Néel temperature, by material and method

pyroxene NaGe2VO6. Measurements give 18 K (from the magnetic susceptibility, on a powder). Calculations give 13 K with r²SCAN+U.

calcite-type FeBO3. Measurements give 350 K (calcite type, canted antiferromagnet (weak ferromagnet)), 348.35 K (single crystal), 348 K (weak ferromagnet) and 348.5 K (single crystal, approximate). Calculations give 301 K with r²SCAN+U fit to orders, Monte Carlo and 304 K with r²SCAN+U.

spherocobaltite (CoCO3). In the lab it is 17.6 K, 17.5 K (canted antiferromagnet with weak ferromagnetism, magnetization measurements), 18.1 K (canted, weak ferromagnet) and 18 K. Calculations give 19 K with r²SCAN+U.

Mn2O(BO3) (P21/c). Experiment gives 26 K (by magnetisation and heat capacity, on a single crystal). Calculations give 68 K with r²SCAN+U.

ferberite (FeWO4) (P2/c). In the lab it is 75 K (roughly, by magnetic measurements, on a single crystal) and 76 K (wolframite). Calculations give 27 K with r²SCAN+U.

stannite Cu2MnSnS4 (I-42m). Measurements give 8.8 K (for Mn, of the Mn moments, by neutron diffraction and magnetic susceptibility, on a single crystal). Calculations give 15 K with r2SCAN.

fayalite (Fe2SiO4). Measurements give 65 K (fayalite (olivine), approximate value) and 66 K (fayalite). Calculations give 37 K with r²SCAN+U.

schafarzikite-type NiSb2O4. In the lab it is 47 K. Calculations give 27 K with r²SCAN+U.

orthorhombic perovskite NaCoF3. In the lab it is 74 K (approximate, neutron diffraction) and 78 K (approximate, vibrating sample magnetometer). Calculations give 77 K with r²SCAN+U and 82 K with r²SCAN+U fit to orders, Monte Carlo.

La2Mn2O3Se2 (I4/mmm). Experiment gives 168.1 K (by neutron diffraction, on a powder). Calculations give 158 K with r2SCAN.

Co2B2O5 (P-1). Experiment gives 45 K (by magnetisation and heat capacity, on a single crystal). Calculations give 28 K with r²SCAN+U.

andradite (Ca3Fe2Si3O12). In the lab it is 12 K (garnet), 11.5 K (andradite), 11.4 K (andradite, Mössbauer spectroscopy) and 11 K (andradite garnet). Calculations give 12 K with r²SCAN+U.